Calculated properties

Formula  Space group  System  Method  Remark  Result  lab value
CaPb<sub>2</sub>Hf<sub>3</sub>O<sub>9</sub>  #65  -  MACE-MPA-0 (machine-learned potential)  -  softest optical mode frequency at q = 0 (negative if unstable) -147.3 cm^-1  -
Ti<sub>2</sub>Pt<sub>2</sub>InSb  #122  -1.2% equibiaxial strain in (001)  r2SCAN  -  average volume per atom 19.6 A^3/atom  -
Li<sub>2</sub>InGaSe<sub>2</sub>Te<sub>2</sub>  #5  -  SevenNet-l3i5 (machine-learned potential)  -  G<sub>VRH</sub> 12.44 GPa; E<sub>Hill</sub> 32.44 GPa; ν<sub>H</sub> 0.303; polycrystalline longitudinal sound velocity 3.173 km s⁻¹; v<sub>t</sub> (polycrystal) 1.685 km s⁻¹; elastic Debye temperature θ<sub>D</sub> 182.6 K  -
Mg3HfTi2Ag6  Cmmm  +2% uniaxial strain along [100]  AM05  -  total magnetic moment per atom 0.17 μB/atom  -
CaZn  #221  -  PBEsol  -  average volume per atom 23.6 A^3/atom  -
GdYO<sub>4</sub>  #8  lattice fixed to that of LuYO<sub>4</sub>  DD-RSH-CAM  -  total magnetic moment per atom 1.17 μB/atom  -
ZrTiMo<sub>2</sub>Si<sub>2</sub>  #31  -  PET-MAD-S 1.6 (machine-learned potential)  without LO-TO splitting  ω<sub>max</sub>(Γ) 412 cm^-1  -
RuCo<sub>3</sub>Si<sub>8</sub>  #65  -  LAK  -  mean density of states in a window of roughly ±0.4 eV centred on E<sub>F</sub> 0.378 states/eV per atom  -
Cr5NiSe8  P2/m  -  r2SCAN  -  total magnetic moment per atom 1.26 μB/atom  -
Co3CuSn4  P3m1  -  MS-B86bl  -  computed VBM–CBM gap 0.00 eV  -
HfBi<sub>2</sub>Sb  #36  -  PBEsol  -  bulk modulus B 75 GPa  -
RbCuMnTe<sub>2</sub>  #119  -  r2SCAN  -  lattice constant a 4.365 Å; cell parameter along the c axis 15.39 Å; density 5.202 g/cm³; mean nearest-neighbor separation 2.937 Å  -
Ru<sub>4</sub>FeGa<sub>5</sub>  #123  -  MGGAC  doubtful  spin polarization around the Fermi energy -16.51 %  -
Pd3PtCu4  P4/mmm  P4/mmm order with 50% unlike pairs  r²SCAN+SOC  -  mean density of states in a window of roughly ±0.4 eV centred on E<sub>F</sub> 1.013 states/eV per atom; relative energy E<sub>rel</sub> (reference: Im-3m ordering) 4.057 meV atom⁻¹  -
rock-salt mercury(II) oxide  -  at 16 GPa  MS2  -  average volume per atom 13.1 A^3/atom  HgO (Imm2) at ambient pressure: volume 16.13 Å³/atom (diffraction)
β-Li3N  P63/mmc  +1.5% shear strain between [11-20] and [1-100]  HSE06  -  average electron effective mass 0.35 m₀  -